First-principles data

With DFT-PBEsol, we obtain for the (110) facet of AlGaN2 in P4/mmm (slab thickness = 12.4 Å) an ionization energy of 4.40 eV.
With Stillinger-Weber (force field), we obtain for Zn4SSe2Te in P3m1 an atomic volume of 23.7 A^3/atom.
Calculations on NiO in R-3m with AM05 yield a largest local magnetic moment (spin contribution) of 1.196 μB. Experimentally, NiO (R-3m) has an ordered moment of 2 μB (rhombohedral, for Ni, neutron diffraction).
Calculations on the (10-10) facet of wurtzite CuCl (slab thickness = 13.2 Å) with LDA+U yield a theoretical band-gap energy of 2.05 eV. When bulk CuCl (F-43m) is measured, the band gap is 3.3 eV (approximate).
Calculations on Ge substituting for B in NaMgBO3 in C2/c (1 in 6) with DFT-PBE yield a lattice constant a of 5.168 Å, a unit-cell parameter b of 8.973 Å, a lattice parameter c of 5.644 Å, an average distance from the dopant site to its 3 nearest neighbors of 1.770 Å and a ΔV/V (per-atom volumes) of 5.312 %.
With DFT-PBEsol, we obtain for As substituting for S (6-fold site) in a sheet of GeBi2S2Te2 (1 in 8) (remark: doubtful) a vacuum work function of 5.52 eV.
With SCAN, we obtain for SnGe in F-43m an electronic density of states near the Fermi level (within about 0.4 eV) of 0.053 states/eV per atom.
With DFT-r2SCAN, we obtain for the (001) facet of In2O3 in C2/c (slab thickness = 5.3 Å) an electron affinity (EA) of 5.01 eV. When In2O3 (Ia-3) is measured, the electron affinity is 4.45 eV.
Calculations on VAlTi8C3N3 in P3m1 with PET-OMAD-S (machine-learned potential) yield a G_Hill of 90.85 GPa, an isotropic Young's modulus in the Voigt–Reuss–Hill (VRH) scheme of 233.8 GPa, a C11 of 339.8 GPa, a C12 of 123.9 GPa, a C13 of 101.8 GPa and a C33 of 314.4 GPa.
Calculations on Ca substituting for La in LaHg2 in P6/mmm (under -3% of biaxial strain in the (0001) plane, 1 in 12) with DFT-PBE yield a lattice constant a of 4.933 Å, a lattice parameter c of 3.785 Å, an average distance from the dopant site to its 14 nearest neighbors of 3.484 Å and a ΔV/V (per-atom volumes) of 0.084 %.
With DFT-PBEsol, we obtain for L11 CuNi a mean Fermi speed of 3.514 10⁵ m/s.
Calculations on SnGe4 in Imm2 with DFT-PBE yield an electronic density of states near the Fermi level (within about 0.4 eV) of 0.075 states/eV per atom.
With SCAN, we obtain for the (110) surface of SiO2 in C2221 (4.4 Å film) a theoretical band-gap energy of 6.34 eV. In experiments on bulk SiO2 (amorphous), the band gap is 8.9 eV (approximate).
Calculations on the (001) facet of tetragonal CsO2 (slab thickness = 14.3 Å) with DFT-PBE yield a vacuum work function of 3.77 eV.
Calculations on body-centered cubic Ba with DFT-r2SCAN yield a ν_H of 0.212, a speed of sound (longitudinal, polycrystalline) of 2.174 km/s, a v_t (polycrystal) of 1.314 km/s and a Debye characteristic temperature from elastic data of 107.6 K. Experimentally, it has a Poisson's ratio of 0.28 (A2, 298 K), a longitudinal speed of sound of 2.16 km/s, a transverse speed of sound of 1160 m/s, or 1.16 km/s (W type (bcc)) and a Debye temperature of 110 K (compiled low-temperature limit).
Calculations on ScBS3 in I-4m2 with DFT-PBEsol (remark: doubtful) yield an electronic density of states near the Fermi level (within about 0.2 eV) of 0.222 states/eV per atom.